Simulation summary

1. hexagonal KSrCO₃F (space group P6̄m2), -2% biaxial strain in the (0001) plane: AM05 calculated direct gap E_g,dir 4.331 eV; vs lab value: unstrained KSrCO3F (P-6m2): optical gap = 6.36 eV (single crystal, UV transmission cut-off wavelength)
2. orthorhombic CsRb₂MgI₅ (space group Immm): DFT-r2SCAN calculated direct gap E_g,dir 3.675 eV
3. MgCO3 (space group P321), -2% uniaxial strain along [0001]: GW (G0W0 from r2SCAN) calculated direct gap E_g,dir 8.610 eV
4. monoclinic SrCa₄CdSe₆ (space group C2/m), -2.4% biaxial strain in the (010) plane: DFT-HSE06 calculated direct gap E_g,dir 2.928 eV
5. rhombohedral KLaO₂ (space group R3̄m), at 5 GPa: DFT-PBEsol calculated direct gap E_g,dir 3.576 eV
6. tetragonal LiCa₂NS (space group P4/mmm): DFT-r2SCAN calculated direct gap E_g,dir 1.393 eV
7. rhombohedral RbBaSrO₆Br (space group R3m), on the lattice of RbBaSrO6I: DFT-PBEsol (remark: doubtful: two programs disagree under PBEsol) calculated direct gap E_g,dir 0.933 eV
8. Mg2CdHgTe4 (space group I-4): BEEF-vdW calculated direct gap E_g,dir 1.038 eV
9. trigonal In₃Al₂GaSb₆ (space group P31m), +1.5% biaxial strain in the (0001) plane: DFT-HSE06 calculated direct gap E_g,dir 0.648 eV, elastic strain energy 4.840 meV per atom, mean in-plane normal stress in the tension-positive convention 1.579 GPa
10. rhombohedral ordered In₀.₂₅Ga₀.₂₅Al₀.₅N (space group R3̄m): DFT (LDA) calculated direct gap E_g,dir 2.322 eV
11. Rb3K3TeS2Se3 (space group R3), +1.5% uniaxial strain along [1-100]: HLE17 calculated direct gap E_g,dir 1.687 eV
12. Al4P3Sb (space group Amm2), -3.6% uniaxial strain along [100]: DFT-HSE06 calculated direct gap E_g,dir 0.741 eV
13. monoclinic ordered MgSiP₀.₅Sb₀.₅As (space group C2), +1.5% biaxial strain in the (001) plane: PBEsol+D3(BJ) calculated direct gap E_g,dir 0.897 eV
14. trigonal BaCu₂GeS₄ (space group P3₁21), +1.6% biaxial strain in the (0001) plane, other dimensions held: DFT-HSE06 calculated direct gap E_g,dir 2.300 eV; vs lab value: unstrained BaCu2GeS4 (P3121): band gap = 2.47 eV (powder)
15. monoclinic PbCd₃Se₂S₂ (space group C2), +3% shear strain between [001] and [010]: DFT-r2SCAN calculated direct gap E_g,dir 2.239 eV
16. monoclinic TiSn₂Se₆ (space group C2/m), -3% biaxial strain in the (001) plane: DFT-HSE06 (remark: doubtful) calculated direct gap E_g,dir 0.900 eV
17. tetragonal ordered Sc₀.₅In₀.₅N (space group P4/nmm), +1.5% biaxial strain in the (001) plane, other dimensions held: TPSSh calculated direct gap E_g,dir 1.383 eV
18. rhombohedral Sr₂BiI (space group R3̄m): SCAN0 calculated direct gap E_g,dir 2.383 eV
19. tetragonal ordered Mg₀.₄Zn₀.₆S (space group I4̄m2), on the lattice of Mg2Zn3Se5: DFT-HSE06 calculated direct gap E_g,dir 3.027 eV
20. Rb2AuBr (space group R3m): sX-LDA calculated direct gap E_g,dir 2.921 eV
21. cubic PdTl₂F₆ (space group Fm3̄m): HSE03 calculated direct gap E_g,dir 2.721 eV
22. AgAlS2 (space group P3m1), +1% biaxial strain in the (10-10) plane: DFT-HSE06 calculated direct gap E_g,dir 2.783 eV, elastic strain energy 1.858 meV per atom, mean in-plane normal stress in the tension-positive convention 1.617 GPa; vs lab value: AgAlS2 (I-42d): band gap = 3.19 eV (the energy of the direct band-edge exciton, at 300 K, by thermoreflectance spectroscopy, on a single crystal)
23. tetragonal ordered MgS₀.₄Te₀.₆ (space group I4̄m2), +5.4% shear strain between [110] and [001]: DFT-HSE06 calculated direct gap E_g,dir 3.031 eV
24. triclinic BaAuO₄ (space group P1̄): TASK calculated direct gap E_g,dir 1.313 eV